Compound  Symmetry  System  Method  Remark  Result  observed
ZrVCu2Ga4  P4mm  -  HSE06  -  mean atomic volume 15 Å³/atom  -
Co1 Ge1 Mn2  #123  +3% biaxial strain in (001), no Poisson relaxation  HSE12  doubtful: it relaxed to a cell whose proportions differ from the given one's by over 8%  magnetic moment 2.6 Bohr magnetons per atom  unstrained Co1 Ge1 Mn2 (F-43m): saturation moment per atom = 0.7475 μB (polycrystal, 5 K, SQUID)
Sn2SSe3  Cm  on the lattice of Ge2SSe3  HSE06+D3(BJ)  -  calculated direct gap Eg,dir 2.458 eV  -
Ga1 Nb1 O4  #65  -  PET-OMat-S (machine-learned potential)  -  lowest q = 0 optical phonon frequency ν_opt (minus sign if imaginary) -100.9 1/cm  -
ordered MoS0.5Se1.5  #156  (0001) in-plane biaxial strain of -3%  GFN1-xTB (tight binding)  doubtful: it relaxed to a cell whose proportions differ from the given one's by over 8%  lowest q = 0 optical phonon frequency ν_opt (minus sign if imaginary) 20.11 1/cm  -
Cu3 La3 Sb4  #220  (110) in-plane biaxial strain of +0.75%  r2SCAN  -  median optical excitation energy 2.396 eV; energy difference ΔE with respect to the unstrained lattice 1.230 meV per atom; mean in-plane stress σ∥ (positive = tensile) 1.157 GPa  -
MnCu2Sb  Fm-3m  -  PBEsol  -  density of states within about 0.2 eV of the Fermi energy 0.469 states/eV per atom; ⟨vF⟩ 4.452 10⁵ m/s; spin polarisation near the Fermi level -39.19 %; largest local magnetic moment (spin contribution) 3.567 μ_B  -
C22H10Cl4N2  #2  external pressure of 2 GPa  r2SCAN+rVV10  doubtful  direction-averaged hole mass mh (harmonic mean) 1.653 mₑ  -
Cl3 Cs1 Mn1  #221  (001) in-plane biaxial strain of +1.5%  LDA  -  magnetic moment 0.0 Bohr magnetons per atom  -
Au4AgCuAl2  R-3m  -  AM05  -  density of states within about 0.2 eV of the Fermi energy 0.252 states/eV per atom  -
Nb2SSeTe2  P3m1  -  r2SCAN+rVV10  -  calculated band gap 0.0 eV  -
Cu8 Ta1  #139  -  EAM (force field)  -  bulk modulus K 113 GPa  -